When a sheet of CuScAsCl [R3m] (1 layer) is calculated with DFT (r2SCAN), the net spin moment is 0.2 μ_B/atom.
When a neutral Zn vacancy (site 5 of 6) in Zn6S2Se3Te [P3m1, #156] (36-atom supercell) is calculated with PBE+D3 (remark: doubtful), the theoretical width of the largest electronic gap close to EF is 0.547 eV.
We ran HSEsol on the (11-20) InAl2P2As surface [P3m1, #156] (6.0 Å thick layer) and found that its CBM depth below vacuum is 4.8 eV.
When Ga substituting for Sn in SnPtSe4 [P-3m1] (1 in 4) is calculated with vdW-DF-C09, the density of states within about 0.4 eV of the Fermi energy is 0.215 states/eV per atom.
We ran PET-OMat-S (machine-learned potential) on Co2Sb [P4/nmm, #129] and found that its mean atomic volume is 15 A^3/atom.
We ran PET-OMAD-S (machine-learned potential) on the (11-20) Ge3C surface [P3m1, #156] (7.2 Å thick layer) and found that its specific surface energy is 0.6 J/m².
We ran rev-vdW-DF2 on a sheet of Fe2SeTe [P4mm] (4 layers) (remark: doubtful) and found that its work function is 4.4 eV.
We ran DFT (PBEsol) on Pt2Au [C2/c, #15] and found that its mean atomic volume is 16 A^3/atom.
When a sheet of La2TeI2 [R-3m] (1 layer) is calculated with vdW-DF-cx, the density of states within about 0.2 eV of the Fermi energy is 0.475 states/eV per atom.
When the (11-20) FeNi surface [P-6m2, #187] (7.6 Å thick layer) is calculated with vdW-DF-C09, the density of states within about 0.2 eV of the Fermi energy is 1.112 states/eV per atom, the spin polarization near EF is -67.22 % and the maximum site-projected spin moment is 3.058 μB.
We ran RPBE on Ge3Si3SeN7 [P1, #1] (pair arrangement: intermediate) (remark: doubtful: it includes the strain energy of another functional's geometry) and found that its pair interaction energy E_int (negative values indicate attraction) is -2.932 eV.
We ran DFT (PBEsol) on BaPS3 [P21/c, #14] and found that its lattice parameter along the a axis is 6.665 Å, its b is 7.611 Å, its length of lattice vector c is 11.81 Å and its conventional unit cell angle β is 123.2 degrees. Experimentally, it has a = 6.746 Å (single crystal, 298 K, single-crystal XRD, on the paper's own axes).
We ran DFT (r2SCAN) on a N substitutional on O (site 1 of 3) in Ti3SnO8 [Immm, #71] (12.5% N substitution) and found that its lattice parameter along the a axis is 6.064 Å, its b is 6.667 Å, its length of lattice vector c is 6.581 Å, its average distance from the dopant site to its 3 nearest neighbors is 2.064 Å and its relative change in mean atomic volume is 2.317 %.
When a P substitutional on S (next to 3 Mo) in ZrMoS4 [P-6m2, #187] (1/16 substitution) is calculated with r2SCAN+D3(BJ), the lattice parameter along the a axis is 3.377 Å, the length of lattice vector c is 12.12 Å, the average distance from the dopant site to its 3 nearest neighbors is 2.440 Å and the relative change in mean atomic volume is -0.399 %.
We ran PET-OMAD-S (machine-learned potential) on neutral antisite Se on the As sublattice in LiAsSe2 [C2/m, #12] (vs. pure elements, 32 atoms/cell) and found that its ΔEf is 0.6 eV.
We ran DFT (PBE) on the (001) scheelite-type lead tungsten oxide surface [I41/a, #88] (9.0 Å thick layer) and found that its CBM depth below vacuum is 3.9 eV.